Formula; Symmetry; System; Method; Remark; Result; experiment
InAl5P6; Cm, no. 8; -; GFN1-xTB (tight binding); without LO-TO splitting; maximum zone-center phonon frequency (no LO-TO splitting) 389 cm⁻¹; -
BaSrTi2Se6; P4/mmm; at 8 GPa; GGA-PBE; -; "unit cell dimension a 4.881 Å; unit cell dimension c 9.746 Å; crystallographic density D_x 5.681 g/cm³; mean nearest-neighbor separation 2.636 Å; d_min(Ti–first shell) 2.427 Å; largest Ti–ligand distance in the first coordination shell 2.446 Å"; -
hydrophilite (CaCl2); -; -; GGA-PBEsol; -; cell volume per atom 27 Å3/atom; volume 28.09 Å³/atom (diffraction)
PbLa2TiO6; R-3, no. 148; -; GGA-PBE; -; "crystallographic density D_x 6.786 g/cm³; mean nearest-neighbor separation 2.125 Å; unit cell dimension a 6.129 Å; unit cell dimension c 14.19 Å; mean Pb-site bond distance (CN = 6) 2.533 Å"; -
In2GaSb2As; Imm2, no. 44; -; GGA-PBEsol; -; cell volume per atom 30 Å3/atom; -
PtPdSi2; Pmn2_1, no. 31; -; GGA-PBE; -; largest Si–ligand distance in the first coordination shell 2.862 Å; -
BaCrSb2; I4/mmm; +2.4% uniaxial strain along [100]; GGA-PBE; -; calculated bandgap 0.0 eV; -
Co2NiSi6; I4/mmm; -2.4% biaxial strain in the (001) plane; GGA-PBE; without LO-TO splitting; maximum zone-center phonon frequency (no LO-TO splitting) 399 cm⁻¹; -